Computed values

Ca₂AuAs [Fm3̄m], (110) in-plane biaxial strain of +1.5% by GGA-PBE => volume 24.6 Å³ per atom
CdZn₃S₄ [P3m1], under uniaxial strain of +1.2% in the [11̄00] direction by GGA-PBEsol => volume 20.6 Å³ per atom
Ga₃Al₂N₅ [Imm2] by PET-OMAD-S (machine-learned potential) => volume 11.0 Å³ per atom
MgAg6Zn [P4/mmm] by r2SCAN meta-GGA => volume 16.9 Å³ per atom
BeCd4Zn3Te8 [Pm], +1% biaxial strain in the (100) plane by PET-MAD-S 1.6 (machine-learned potential) => volume 31.2 Å³ per atom
GaB₅As₆ [Pmm2] by MACE-MPA-0 (machine-learned potential) => volume 15.1 Å³ per atom
Hg₃Zn₃STe₅ [P3m1] by r2SCAN meta-GGA => volume 30.4 Å³ per atom
CuZnSSe [P3m1], (101̄0) in-plane biaxial strain of +2% by SevenNet-l3i5 (machine-learned potential) => volume 20.7 Å³ per atom
IrCo₂ [P3m1], (0001) in-plane biaxial strain of -3% by PET-OMat-S (machine-learned potential) => volume 11.8 Å³ per atom
TaAs [I41md], -0.5% biaxial strain in the (001) plane by GGA-PBE => volume 17.5 Å³ per atom
ScInN2 [P4/mmm] by r2SCAN meta-GGA => volume 12.0 Å³ per atom
2H-SiC [P63mc], +0.8% biaxial strain in the (10-10) plane by PBE+D3 => volume 10.5 Å³ per atom [measured: unstrained SiC (P63mc): volume 10.34 Å³/atom (diffraction)]
GaSbSeTe₂ [Imm2], under uniaxial strain of +1.5% in the [001] direction by PET-OMat-S (machine-learned potential) => volume 28.2 Å³ per atom
Li₂TaNbO₆ [R3] by PET-OMAD-S (machine-learned potential) => volume 10.5 Å³ per atom
CuSn₃ [P6₃/mmc] by PET-OMat-S (machine-learned potential) => volume 25.1 Å³ per atom
CdTe [P63/mmc] by PBE+D3(BJ) => volume 27.7 Å³ per atom [measured: CdTe (F-43m): volume 34.01 Å³/atom (diffraction)]
TiV₂NbO₈ [Pm], under uniaxial strain of +1.5% in the [001] direction by GGA-PBEsol => volume 16.5 Å³ per atom
FeNiBi₂ [Cmmm], under uniaxial strain of -2.4% in the [100] direction by MACE-MPA-0 (machine-learned potential) => volume 20.4 Å³ per atom
ε-dititanium nitride, (001) in-plane biaxial strain of -2.4% by GFN1-xTB (tight binding) => volume 12.0 Å³ per atom [measured: unstrained Ti2N (P42/mnm): volume 12.37 Å³/atom (diffraction)]
KMgBi [P4/nmm] by PET-OMAD-S (machine-learned potential) => volume 32.9 Å³ per atom
β-SnSe [Cmcm], -0.75% biaxial strain in the (010) plane by DFT-LDA => volume 24.9 Å³ per atom [measured: unstrained SnSe (Fm-3m): volume 27.27 Å³/atom (diffraction)]
CTi₃O₈ [R3m] by SevenNet-l3i5+D3(BJ) (machine-learned potential) => volume 20.0 Å³ per atom
B₂NP [R3m], (0001) in-plane biaxial strain of +1% by DFT-LDA => volume 8.8 Å³ per atom
gallium arsenide [P6₃/mmc] by GGA-PBE => volume 19.8 Å³ per atom [measured: GaAs (F-43m): volume 22.59 Å³/atom (diffraction)]
Sr₂HfTiO₆ [I4/m] by CHGNet 0.3.0 (machine-learned potential) => volume 13.1 Å³ per atom
Ti₂TaAl₃ [Pmmm] by GGA-PBEsol => volume 16.0 Å³ per atom
Ge₃Sn [Cmmm] by MACE-MPA-0 (machine-learned potential) => volume 22.1 Å³ per atom
zinc sulfide [P3m1], under uniaxial strain of -1.2% in the [0001] direction by SevenNet-0 (machine-learned potential) => volume 20.1 Å³ per atom [measured: unstrained ZnS (8-layer polytype, P63mc): volume 19.71 Å³/atom (diffraction)]
H₂Sb₂HfO₆ [P3̄m1] by MACE-MPA-0+D3(BJ) (machine-learned potential) => volume 14.8 Å³ per atom
OsFe₃B₄ [Pm], (001) in-plane biaxial strain of -1% by GGA-PBE => volume 8.5 Å³ per atom
aluminum phosphate [I4̄], (001) in-plane biaxial strain of +2% by GGA-PBEsol => volume 16.2 Å³ per atom [measured: unstrained AlPO4 (I-4): volume 12.94 Å³/atom (diffraction)]
Sn₃MgO₄ [Amm2] by PBE+D3(BJ) => volume 17.3 Å³ per atom